{"formula": "CuZr", "sg": "Pm3̄m, No. 221", "case": "+3% uniaxial strain along [111]", "xc": "MACE-MPA-0 (machine-learned potential)", "softest optical mode frequency at q = 0 (negative if unstable) [1/cm]": 111.3}
{"formula": "C₇BrF₄N", "sg": "Pna2₁, No. 33", "case": "at 3 GPa", "xc": "rVV10", "average electron effective mass [m0]": 2.60}
{"formula": "calcium metavanadate (CaV₂O₆)", "sg": "C2/m, No. 12", "xc": "r2SCAN meta-GGA", "cell volume per atom [Å3/atom]": 14.2}
{"formula": "SrSiOSe₂", "sg": "P2₁2₁2₁, No. 19", "xc": "r2SCAN meta-GGA", "calculated smallest valence-to-conduction band gap at the same k-point [eV]": 3.882}
{"formula": "C8H32B6CrO2", "sg": "P21/c", "xc": "DFT (PBEsol)", "remark": "not the ground state; doubtful: the run may have ended in a false, metastable or unconverged electronic or spin state", "calculated bandgap energy [eV]": 0.94}
{"formula": "VCoSi", "sg": "R-3m", "xc": "DFT (PBEsol)", "incompressibility [GPa]": 194}
{"formula": "ordered Ni₃Si₀.₅Ge₀.₅", "sg": "P4/mmm, No. 123", "case": "-2% uniaxial strain along [100]", "xc": "OFR2", "E(ε) − E(0) [meV/atom]": 3.253, "stress along the uniaxial loading direction (positive for tension) [GPa]": -4.287}
{"formula": "Ni3RhPt2", "sg": "P3m1", "xc": "MACE-MPA-0 (machine-learned potential)", "G_VRH [GPa]": 67.04, "modulus of elasticity (Hill average) [GPa]": 182.8, "elastic modulus C11 [GPa]": 369.6, "elastic modulus C12 [GPa]": 182.9, "elastic modulus C13 [GPa]": 145.7, "elastic modulus C33 [GPa]": 327.2}
{"formula": "MnRuZnGa", "sg": "F4̄3m, No. 216", "case": "spins up-up-down-down", "xc": "BEEF-vdW", "net spin moment [Bohr magnetons per atom]": 0.00}
{"formula": "BaVH₆", "sg": "R3̄, No. 148", "xc": "PBEsol+DMFT", "calculated bandgap energy [eV]": 0.00}
{"formula": "SrPbH₂O₂ClBr", "sg": "P3m1, No. 156", "case": "+0.8% uniaxial strain along [11-20]", "xc": "B1WC", "calculated bandgap energy [eV]": 4.07}
{"formula": "alpha-lead dioxide", "case": "at 2 GPa", "xc": "r2SCAN meta-GGA", "unit-cell parameter a [angstrom]": 5.052, "b [angstrom]": 5.901, "unit-cell parameter c [angstrom]": 5.456, "crystallographic density D_x [g/cc]": 9.768, "mean NN distance [angstrom]": 2.129, "minimum first-shell coordination distance d_min of O [angstrom]": 2.129, "measured": "PbO2 (Pbcn): a = 4.948, b = 5.951, c = 5.497 Å (diffraction, on the paper's own axes); PbO2 (α (columbite type), Pbcn) at ambient pressure: density = 9.75 g/cm³"}
{"formula": "Cs₂TiWN₄", "sg": "I4̄, No. 82", "xc": "MACE-MPA-0 (machine-learned potential)", "cell volume per atom [Å3/atom]": 20.3}
{"formula": "Cu2RhCo4Ni", "sg": "P4/mmm", "xc": "r2SCAN meta-GGA", "softest optical mode frequency at q = 0 (negative if unstable) [1/cm]": 116.3}
{"formula": "n = 2 Ruddlesden–Popper Sr₃Ti₂O₇", "case": "-3% biaxial strain in the (110) plane", "xc": "r2SCAN meta-GGA", "average electron effective mass [m0]": 0.62}
{"formula": "PbHg₂ZnTe₄", "sg": "I4̄, No. 82", "xc": "r2SCAN meta-GGA", "remark": "doubtful", "average electron effective mass [m0]": 0.23}
{"formula": "monoclinic barium bismuthate", "sg": "C2/m, No. 12", "xc": "SCAN+rVV10", "calculated bandgap energy [eV]": 0.42}
{"formula": "CsCl-type tin telluride", "case": "at 4 GPa", "xc": "DFT (PBEsol)", "density of states within about 0.2 eV of the Fermi energy [states/eV per atom]": 0.646, "⟨v_F⟩ [10⁵ m/s]": 9.221}
{"formula": "BaNa₂SiS₃Se", "sg": "P1, No. 1", "xc": "MACE-MPA-0 (machine-learned potential)", "softest optical mode frequency at q = 0 (negative if unstable) [1/cm]": 72.86}
{"formula": "Cu₂CrSe₄", "sg": "Ama2, No. 40", "xc": "rev-vdW-DF2", "density of states within about 0.4 eV of the Fermi energy [states/eV per atom]": 0.607, "electron spin polarization in an energy window around E_F [%]": 23.49, "largest local spin magnetic moment μ_spin [μ_B]": 1.365, "relative energy E_rel (reference: I4̄2m ordering) [meV/atom]": 140.1}
{"formula": "Ta5VPt2", "sg": "P-4m2", "xc": "r2SCAN meta-GGA", "unit-cell parameter a [angstrom]": 5.141, "unit-cell parameter c [angstrom]": 5.081, "crystallographic density D_x [g/cc]": 16.65, "mean NN distance [angstrom]": 2.628}
{"formula": "C₃₀H₃₆Br₂N₂O₄", "sg": "P1̄, No. 2", "case": "at 1.5 GPa", "xc": "r²SCAN+D3(BJ)", "remark": "doubtful: two programs disagree under rVV10", "harmonic mean of the directional hole effective masses [m0]": 2.193}
{"formula": "FeBiO", "sg": "R3̄m, No. 166", "xc": "DFT (PBEsol)", "remark": "doubtful: it relaxed to a cell whose proportions differ from the given one's by over 8%", "density of states within about 0.2 eV of the Fermi energy [states/eV per atom]": 0.670, "electron spin polarization in an energy window around E_F [%]": -39.42, "largest local spin magnetic moment μ_spin [μ_B]": 3.378}
{"formula": "ScGeBiTe₄", "case": "sheet", "xc": "r2SCAN meta-GGA", "remark": "doubtful", "ionization potential [eV]": 6.01}